Computed values

We ran PBE on B2 NiGa and found that its electronic DOS in a window of about ±0.4 eV centered on the Fermi energy is 0.474 states/eV per atom.
When the (110) facet of Ru2CoPtAl4 (space group P4/mmm) (thickness t = 6.3 Å) is calculated with PBEsol, the surface energy σ is 2.21 J/m².
When a neutral N-site vacancy (next to 1 Al and 5 Sc) in Sc3AlN4 (space group C2/m) (32-atom supercell, elemental reference states) is calculated with r2SCAN (remark: doubtful: it includes the strain energy of another functional's geometry), the defect formation energy is 4.01 eV.
We ran WC on CdGa2S4 (space group C2) and found that its electron effective mass m* is 0.21 m_e. In experiments on CdGa2S4 (I-4), the electron mass is 0.19 m_e (single crystal, in the basal plane, 10 K, analysis of measured exciton spectra).
We ran LDA on the (10-10) facet of hexagonal close-packed Pb (thickness t = 9.0 Å) and found that its vacuum work function is 3.82 eV. Experiment gives Pb (Fm-3m) a work function of 4.14 eV (photoelectric).
We ran rSCAN on the (110) facet of GaP (thickness t = 5.8 Å) and found that its EA is 5.02 eV. When it is measured, the electron affinity is 3.74 eV ((110) face, photoemission ionisation energy less the band gap).
When a sheet of rhombohedral Sb2Se3 (space group R-3m) (2 layers) is calculated with r2SCAN+D4, the ionization energy is 5.27 eV. In experiments on Sb2Se3 (orthorhombic, Pbnm setting, Pnma), the ionisation energy is 5.13 eV ((100) face, XPS valence band edge and secondary electron cut-off).
When the (11-20) facet of Ga2NAs (space group R3m) (thickness t = 3.6 Å) is calculated with PBE, the surface energy σ is 0.12 J/m².